When Pt₂Co₄Fe₂Mn in #156 (ε_biax = -1% in the (0001) plane) is calculated with PBEsol, the unit-cell edge length a is 2.591 Å, the unit cell dimension c is 18.46 Å, the mass density is 12.27 g/cm^3, the avg. NN distance rNN is 2.468 Å, the shortest Fe–neighbor distance in the first coordination shell is 2.440 Å and the longest center-to-vertex distance in the Fe coordination polyhedron is 2.661 Å.
When Sc₂BC₂ in #139 is calculated with PBEsol, the unit-cell edge length a is 3.301 Å, the unit cell dimension c is 10.61 Å, the mass density is 3.582 g/cm^3, the avg. NN distance rNN is 1.776 Å, the shortest C–neighbor distance in the first coordination shell is 1.483 Å and the longest center-to-vertex distance in the C coordination polyhedron is 1.483 Å. In the lab, it shows a = 3.326, c = 10.674 Å (diffraction).
We ran PBEsol on Co₅NbTi₄ in #123 (external pressure of 12 GPa) and found that its unit-cell edge length a is 2.831 Å, its unit cell dimension c is 15.11 Å, its mass density is 7.939 g/cm^3, its avg. NN distance rNN is 2.474 Å, its shortest Ti–neighbor distance in the first coordination shell is 2.411 Å and its longest center-to-vertex distance in the Ti coordination polyhedron is 2.963 Å.
We ran HSE06 on thortveitite-type indium disilicate (ε_biax = -4.5% in the (010) plane) and found that its unit-cell edge length a is 6.339 Å, its unit cell dimension b is 9.097 Å, its unit cell dimension c is 4.505 Å, its mass density is 5.217 g/cm^3, its avg. NN distance rNN is 1.704 Å and its shortest Si–neighbor distance in the first coordination shell is 1.588 Å. In the lab, In2Si2O7 (C2/m) shows a = 6.626, b = 8.604, c = 4.707 Å (single crystal, 300 K, single-crystal X-ray diffraction, on the paper's own axes). In the lab, unstrained In2Si2O7 (C2/m) shows a density of 5112 kg/m³.
We ran r²SCAN on Sn₂Ni₂Pd₇Sb in #164 and found that its unit-cell edge length a is 4.436 Å, its unit cell dimension c is 10.91 Å, its mass density is 10.91 g/cm^3, its avg. NN distance rNN is 2.683 Å, its shortest Sn–neighbor distance in the first coordination shell is 2.701 Å and its longest center-to-vertex distance in the Sn coordination polyhedron is 3.191 Å.
When Sc₄P₃S in #65 (ε_biax = +1.6% in the (100) plane) is calculated with r²SCAN, the unit-cell edge length a is 7.423 Å, the unit cell dimension b is 10.75 Å, the unit cell dimension c is 3.799 Å, the mass density is 3.339 g/cm^3, the avg. NN distance rNN is 2.649 Å and the shortest Sc–neighbor distance in the first coordination shell is 2.629 Å.
When Y₃SiN in #63 is calculated with PBEsol, the unit-cell edge length a is 3.627 Å, the unit cell dimension b is 12.04 Å, the unit cell dimension c is 9.234 Å, the mass density is 5.088 g/cm^3 and the avg. NN distance rNN is 2.513 Å.
When HgAg₂GeSOTe₂ in #1 (ε_biax = +0.5% in the (001) plane) is calculated with PBEsol, the unit-cell edge length a is 5.220 Å, the unit cell dimension b is 5.979 Å, the unit cell dimension c is 6.882 Å, the mass density is 7.096 g/cm^3, the avg. NN distance rNN is 2.292 Å and the shortest Ag–neighbor distance in the first coordination shell is 2.423 Å.
We ran PBEsol on Ni₅Pt₂Fe₂Mn in #99 (uniaxial [001] strain of -3.6%) and found that its unit-cell edge length a is 2.659 Å, its unit cell dimension c is 16.72 Å, its mass density is 11.95 g/cm^3, its avg. NN distance rNN is 2.480 Å, its shortest Fe–neighbor distance in the first coordination shell is 2.433 Å and its longest center-to-vertex distance in the Fe coordination polyhedron is 2.659 Å.
When SnRuPtMn in #216 (external pressure of 4 GPa) is calculated with PBEsol, the unit-cell edge length a is 6.223 Å, the mass density is 12.95 g/cm^3, the avg. NN distance rNN is 2.695 Å and the avg. NN distance at the Ru site (8 neighbors) is 2.695 Å.
We ran PBEsol on Ta₂NaKO₆ in #38 (ε_biax = +1.5% in the (100) plane) and found that its unit-cell edge length a is 7.883 Å, its unit cell dimension b is 5.698 Å, its unit cell dimension c is 5.698 Å, its mass density is 6.746 g/cm^3, its shortest K–neighbor distance in the first coordination shell is 2.770 Å and its longest center-to-vertex distance in the K coordination polyhedron is 2.928 Å.
We ran HSE06+D3 on C₁₀H₁₂N₄O₅S in #1 and found that its unit-cell edge length a is 5.198 Å, its unit cell dimension b is 7.149 Å, its unit cell dimension c is 8.833 Å, its mass density is 1.669 g/cm^3 and its avg. NN distance rNN is 1.154 Å. In the lab, it shows a = 5.235, b = 7.186, c = 8.997 Å (293 K, X-ray diffraction, on the paper's own axes).